With r²SCAN, we obtain for a sheet of WSSe (remark: doubtful) an E_vac − E_VBM of 5.25 eV. Calculations on a 2D form of r-boron nitride (2-layer-thick film) with PBE0@PBE (remark: doubtful) yield an E_vac − E_VBM of 6.92 eV. Calculations on a 2D form of Zr₂PtSe₂S₄ with HSE06@PBE yield an E_vac − E_VBM of 6.52 eV. With r²SCAN, we obtain for the (110) surface of rutile hafnium oxide (6.9 Å thick layer) an E_vac − E_VBM of 7.79 eV. With GGA-PBEsol, we obtain for the (110) surface of TiSnS4 in Imma (10.0 Å film) an E_vac − E_VBM of 6.20 eV. With LDA, we obtain for the (100) surface of ScGaO₃ in C2/m, no. 12 (12.5 Å thick layer) an E_vac − E_VBM of 6.87 eV. With HSE03, we obtain for the (010) surface of GeSiN₂O in Cm, no. 8 (6.0 Å thick layer) an E_vac − E_VBM of 7.36 eV. With PBEsol+D3(BJ), we obtain for a (100) film of LaGaO3 (about 8 Å thick, with S for the outermost O) an E_vac − E_VBM of 6.35 eV. With r²SCAN, we obtain for the (100) surface of CdBiS₂Br in C2/m, no. 12 (6.6 Å thick layer) an E_vac − E_VBM of 5.22 eV. Calculations on a sheet of Sb4Se3Te3 in C2/m (1 layer) with SCAN yield an E_vac − E_VBM of 5.29 eV. Calculations on the (010) surface of CdPbO₂ in P2₁/m, no. 11 (8.0 Å thick layer) with GGA-PBE yield an E_vac − E_VBM of 5.10 eV. With r2SCAN+D4, we obtain for the (100) surface of Ga5NP3As in Imm2 (5.6 Å film) an E_vac − E_VBM of 4.99 eV. With HSE, we obtain for the (100) surface of Ga₃AsSb₂ in Imm2, no. 44 (6.4 Å thick layer) an E_vac − E_VBM of 5.12 eV. With LDA, we obtain for the (100) surface of In₃PAsSb in Imm2, no. 44 (8.7 Å thick layer) an E_vac − E_VBM of 4.88 eV. With BLYP+D3(BJ), we obtain for the (0001) surface of ilmenite magnesium metastannate (19.0 Å thick layer) an E_vac − E_VBM of 5.79 eV. With GGA-PBEsol, we obtain for the (100) surface of Sr₂ZrTiO₆ in I4/m, no. 87 (8.4 Å thick layer) an E_vac − E_VBM of 6.09 eV. With GGA-PBE, we obtain for the (100) surface of LiLaTiO4 in P4/nmm (3.8 Å film) an E_vac − E_VBM of 5.90 eV. Calculations on the (112̄0) surface of AlB₂P₃ in P3m1, no. 156 (8.5 Å thick layer) with MS2 yield an E_vac − E_VBM of 5.45 eV. With LDA, we obtain for the (110) surface of Pb₂TeSe in Pmc2₁, no. 26 (12.9 Å thick layer) an E_vac − E_VBM of 4.82 eV. With GGA-PBE, we obtain for the (010) surface of monoclinic zirconia (5.2 Å thick layer) an E_vac − E_VBM of 3.87 eV. Experiment gives Ta3N5 (orthorhombic, Cmcm) an ionisation energy of 6.2 eV (nanostructure, UPS). Calculations on the (001) surface of Ta3N5 in Cmcm (15.4 Å film) with BLYP yield an E_vac − E_VBM of 4.52 eV. Measurements on Te (P3121) find an ionisation energy of 4.9 eV (photoemission threshold). Calculations on the (10-11) surface of trigonal Te in P3121 (9.5 Å film) with r²SCAN yield an E_vac − E_VBM of 4.61 eV. With HSE06+D3(BJ), we obtain for a film, in (111) orientation, of silver oxide (thickness ≈ 11 Å) an E_vac − E_VBM of 5.73 eV. Experimentally, the (110) surface of AlSb (F-43m) has an ionisation energy of 5.22 eV ((110) face). With rSCAN, we obtain for the (110) surface of zincblende aluminum antimonide (17.6 Å thick layer) an E_vac − E_VBM of 5.12 eV. With HSE06@PBE, we obtain for the (100) surface of HfSnO₄ in P4̄2₁m, no. 113 (7.3 Å thick layer) an E_vac − E_VBM of 9.01 eV. Calculations on the (112̄0) surface of CuPt-ordered Ga₂AsSb (4.2 Å thick layer) with GGA-PBEsol yield an E_vac − E_VBM of 5.03 eV. With GGA-PBE, we obtain for the (11-20) surface of NiAs2O6 in P-31m (9.7 Å film) an E_vac − E_VBM of 6.94 eV. With HSE06@PBE, we obtain for the (110) surface of MgTe in F-43m (11.5 Å film) an E_vac − E_VBM of 6.27 eV. With HSE06@PBE, we obtain for a 2D form of W₂MoS₆ in Cm, no. 8 (1-layer-thick film) an E_vac − E_VBM of 5.99 eV. Calculations on the (112̄0) surface of Ba₂Ag₂PBi in P6̄m2, no. 187 (9.4 Å thick layer) with GGA-PBEsol yield an E_vac − E_VBM of 3.62 eV. With r²SCAN, we obtain for the (001) surface of Li₂HOI in Pnma, no. 62 (13.0 Å thick layer) an E_vac − E_VBM of 6.05 eV. With GGA-PBEsol, we obtain for the (100) surface of BVS4 in I-4 (5.0 Å film) an E_vac − E_VBM of 5.88 eV.